Computed values

PBEsol run on Mn₄Ir₃PtSn₄ [No. 215], spins parallel finished: volume = 18.7 Å^3/atom
PBEsol run on NaO [No. 64] finished: volume = 12.9 Å^3/atom [experiment: NaO (P-62m): volume = 12.40 Å³/atom (diffraction)]
r2SCAN+rVV10 run on MoW₂Al₆ [No. 21] finished: volume = 15.1 Å^3/atom
PBEsol run on In₃Al₂N₂P₃ [No. 160] finished: volume = 19.1 Å^3/atom
r2SCAN run on PdNi5Te6Se2 [R3m], -1% biaxial strain in the (0001) plane finished: volume = 21.0 Å^3/atom
WC run on ordered Ge₀.₁₂₅Si₀.₈₇₅ [No. 115] finished: volume = 20.4 Å^3/atom
PET-OMat-S (machine-learned potential) run on Ta3Co4Ag [P3m1] finished: volume = 14.7 Å^3/atom
r2SCAN run on Sr₂Ta₂O₇ [No. 63] finished: volume = 14.1 Å^3/atom [experiment: Sr2Ta2O7 (Cmc21): volume = 13.84 Å³/atom (diffraction)]